Formula  Space group  Case  Method  Remark  Result  experiment
Sn7Si  P3m1  -  GFN1-xTB (tight binding)  -  volume per atom 32.6 A^3/atom  -
ordered YSc0.5In0.5N2  R3m, no. 160  -  r²SCAN+rVV10  -  orientationally averaged effective hole mass (harmonic average) 0.441 m_0  -
manganese aluminum germanide Mn3AlGe  Pm-3m, no. 221  P = 10 GPa  r²SCAN  -  volume per atom 17.1 A^3/atom  -
BN  F-43m, no. 216  (001) biaxial strain, ε = +1%  GGA-PBE  without LO-TO splitting  maximum zone-center phonon frequency (no LO-TO splitting) 1015 1/cm  unstrained BN (zinc blende (cubic), F-43m): highest zone-centre phonon = 1056 cm⁻¹ (Raman scattering)
alpha-GeTe  R3m, no. 160  (0001) biaxial strain, ε = +1.5%  GGA-PBE  -  perpendicular strain ε_⊥ along the (0001) normal -1.453 %  -
MoP  P-6m2  -1% biaxial strain in the (10-10) plane  r²SCAN  -  calculated electronic band gap 0.00 eV  unstrained MoP (P-6m2): band gap = 0 eV (a metal, no gap)
CeSn3  Pm-3m  -  PET-OMat-S (machine-learned potential)  -  speed of sound (longitudinal, polycrystalline) 3.536 km/s; transverse sound velocity v_t of the polycrystalline aggregate 1.937 km/s; Debye temperature (elastic) 216.2 K  -
rhombohedral BiFeO3  R3c, no. 161  -  PBEsol+U  -  volume per atom 12.1 A^3/atom  volume = 12.46 Å³/atom (298 K, diffraction)